| Formula | Space group | Functional | Remark | Result | experimental value |
|---|---|---|---|---|---|
| Al1 Ga1 Sc1 | No. 139 | SG4 | - | volume 18 Å³ per atom | - |
| Ga1 Mg1 O1 P1 | No. 29 | DFT (PBEsol) | - | calculated band gap E_g 1.6 eV | - |
| ordered TiSi0.5Ge0.5 | No. 47 | DFT (PBEsol) | - | density of states within about 0.2 eV of the Fermi energy 0.587 states/eV per atom; mean carrier speed at the Fermi energy 3.827 10⁵ m/s; orientationally averaged unscreened plasma frequency 5.034 eV; bulk resistivity × MFP, directional mean 10.42 10⁻¹⁶ Ω m² | - |
| Zr3Au3Cu2 | P-62m | PET-OMAD-S (machine-learned potential) | - | lowest zone-center optical phonon frequency (negative if imaginary) 73.93 1/cm | - |
| C1 Zr3 | No. 12 | vdW-DF3-opt2 | - | density of states within about 0.4 eV of the Fermi energy 0.878 states/eV per atom | - |
| Bi2 Ca1 Mn2 | No. 11 | DFT (r2SCAN) | not the ground state | density of states within about 0.2 eV of the Fermi energy 0.340 states/eV per atom; spin polarisation of the electronic states near the Fermi level 45.66 %; maximum local spin moment 4.341 Bohr magnetons | Bi2 Ca1 Mn2 (trigonal CaAl2Si2-type, P-3m1): ordered moment = 3.85 μB (for Mn, neutron diffraction) |
| Co7 In1 | No. 225 | DFT (PBEsol) | - | volume 12 Å³ per atom | - |
| B2 La1 Ru3 | No. 191 | r2SCAN+SOC | - | enthalpy of formation -0.4 eV per atom | - |